NaSbSe2 (R-3m) / SevenNet-l3i5+D3(BJ) (machine-learned potential) / average volume per atom: 24.9 Å³ per atom
PbHgSe₂ (P6̄m2, #187) / PBE+D3(BJ) (remark: doubtful) / c lattice constant: 16.62 angstrom
AlB₃N₂P₂ (P3m1, #156), +1.2% isotropic strain within the (0001) plane / r2SCAN+D3(BJ) / a: 2.635 angstrom / c lattice constant: 14.75 angstrom / ρ: 2.796 g/cc / mean distance to the closest neighbouring atom: 1.850 angstrom / minimum first-shell distance around P: 2.016 angstrom / distance from P to its farthest first-shell neighbor: 2.049 angstrom
LaPt₃B (P6/mmm, #191) / DFT (r2SCAN) / calculated electronic band gap: 0.00 eV
shandite-type Ni₃Pb₂Se₂ (R3̄m, #166), +0.75% isotropic strain within the (101̄0) plane / MACE-MPA-0 (machine-learned potential) / energy relative to the unstrained structure: 0.488 meV/atom / average in-plane stress (σxx + σyy)/2 (tensile > 0): 0.533 GPa
BaK₂S₂ (P3̄m1, #164) / DFT (PBEsol) (remark: doubtful) / reciprocal of the direction-averaged inverse hole effective mass: 2.477 m_0
Ca₃SiO (Imma, #74), +2% isotropic strain within the (001) plane / HSE06@PBE / calculated electronic band gap: 0.80 eV [expt.: unstrained Ca3SiO (Imma): band gap = 0.87 eV (powder, diffuse reflectance)]
barium iron tantalate (Ba₂FeTaO₆) (P4/mmm, #123) / MACE-MPA-0 (machine-learned potential) / bulk modulus: 141 GPa
ordered InP₀.₃₇₅As₀.₆₂₅ (Pm, #6), +1% isotropic strain within the (001) plane / DFT (r2SCAN) / a: 7.458 angstrom / cell length b: 4.308 angstrom / c lattice constant: 14.07 angstrom / ρ: 5.172 g/cc / mean distance to the closest neighbouring atom: 2.600 angstrom / minimum first-shell distance around As: 2.633 angstrom
ordered Mg₀.₂₅Zn₀.₇₅O (Pmm2, #25), -1.5% isotropic strain within the (001) plane / DFT (PBE) (remark: doubtful) / direction-averaged optical dielectric constant: 4.448 / static refractive index n(0) averaged over directions: 2.109
gallium phosphate (GaPO₄) (Pnma, #62), constrained to the InPO₄ lattice / DFT (LDA) / conduction-band effective mass: 0.41 m_0
HfTaTi₂O₈ (Pmmm, #47), +1% (001) biaxial strain, out-of-plane dimension fixed / DFT (r2SCAN) / net magnetic moment μ: 0.08 μB per atom
4H-Ge (P63/mmc) / PET-MAD-S 1.6 (machine-learned potential) / average volume per atom: 23.0 Å³ per atom [expt.: Ge (Fd-3m): volume = 22.64 Å³/atom (298 K, diffraction)]
GeSSe, sheet, +2.4% uniaxial strain in its plane, at right angles to a shortest lattice vector / PW91 (remark: doubtful) / work function φ: 5.64 eV
K₂CdZnAs₂ (P6̄m2, #187) / PET-OMat-S (machine-learned potential) / single-crystal elastic constant C44: 11.39 GPa
Ga₂Al₄PAs₅ (P3m1, #156) / SCAN (remark: doubtful: it includes the strain energy of another functional's geometry) / formation energy: -0.54 eV/atom